First-principles data

With r²SCAN, we obtain for F6FeNb (space group Fm-3m, #225) (at 1.5 GPa) (remark: doubtful: the run may have ended in a false, metastable or unconverged electronic or spin state) a DOS within ~0.2 eV of E_F of 0.582 states/eV per atom and a spin polarization around the Fermi energy of -100 %.

With r²SCAN, we obtain for CdSe3SnZn (space group P3m1, #156) a DOS within ~0.2 eV of E_F of 0.095 states/eV per atom.

With GAM, we obtain for AgBiCa (space group P-6m2, #187) (remark: doubtful: it relaxed to a cell whose proportions differ from the given one's by over 8%) a DOS within ~0.2 eV of E_F of 0.462 states/eV per atom.

With HSE06, we obtain for IrPd3Y2 (space group R-3m, #166) (at 8 GPa) a DOS within ~0.2 eV of E_F of 0.604 states/eV per atom.

With optB88-vdW, we obtain for CaCu3O4 (space group Cmmm, #65) (-1.5% uniaxial strain along [010]) a DOS within ~0.2 eV of E_F of 0.301 states/eV per atom, a spin polarization around the Fermi energy of -1.41 % and a largest atomic spin magnetic moment of 0.207 μB.

With r²SCAN, we obtain for Al2CoFe (space group P4/mmm, #123) (remark: doubtful) a DOS within ~0.2 eV of E_F of 0.543 states/eV per atom, an average Fermi velocity of 3.364 10⁵ m/s, a spin polarization around the Fermi energy of -65.04 % and a largest atomic spin magnetic moment of 1.337 μB.

Calculations on B1 zirconium nitride (+2.25% shear strain between [001] and [110]) with HSE06 yield a DOS within ~0.2 eV of E_F of 0.274 states/eV per atom and an average Fermi velocity of 12.11 10⁵ m/s.

With LDA, we obtain for sodium iron trifluoride (space group Cmcm, #63) (+2% uniaxial strain along [010]) a DOS within ~0.2 eV of E_F of 0.706 states/eV per atom, a spin polarization around the Fermi energy of -100 %, a largest atomic spin magnetic moment of 3.595 μB, an energy difference ΔE with respect to the unstrained lattice of 0.622 meV per atom and a uniaxial stress σ (positive in tension) of 1.388 GPa. Measurements on unstrained NaFeF3 (Pnma) find an ordered moment of 4.242 μB (for Fe, powder neutron diffraction).

Calculations on N3ScTi2 (space group P-3m1, #164) (on the lattice of ScHf2N3) with AM05 yield a DOS within ~0.2 eV of E_F of 0.386 states/eV per atom.

Calculations on AuO2Sb (space group P63/mmc, #194) with r²SCAN yield a DOS within ~0.2 eV of E_F of 0.067 states/eV per atom.

Calculations on Al5Cu4Rh (space group C2/m, #12) with PBEsol yield a DOS within ~0.2 eV of E_F of 0.275 states/eV per atom.

With r²SCAN, we obtain for AlMoO2 (space group R-3m, #166) (at 4 GPa) a DOS within ~0.2 eV of E_F of 0.250 states/eV per atom and an average Fermi velocity of 6.784 10⁵ m/s.

Calculations on Al5PdY (space group P4/mmm, #123) (-0.5% uniaxial strain along [100]) with r²SCAN yield a DOS within ~0.2 eV of E_F of 0.288 states/eV per atom, an energy difference ΔE with respect to the unstrained lattice of 0.270 meV per atom and a uniaxial stress σ (positive in tension) of -0.963 GPa.

Calculations on Ge2Ni3Si2Zr (space group Pm, #6) (+5.4% shear strain between [010] and [100]) with MS0 yield a DOS within ~0.2 eV of E_F of 0.371 states/eV per atom.

Calculations on CdFeRh4Al2 (space group P4/mmm) with LDA yield a DOS within ~0.2 eV of E_F of 0.279 states/eV per atom, a spin polarization around the Fermi energy of -24.74 % and a largest atomic spin magnetic moment of 3.111 μB.

With HSE06, we obtain for Al3Co4Nb2 (space group P-3m1, #164) a DOS within ~0.2 eV of E_F of 0.352 states/eV per atom, a spin polarization around the Fermi energy of 13.02 % and a largest atomic spin magnetic moment of 1.734 μB.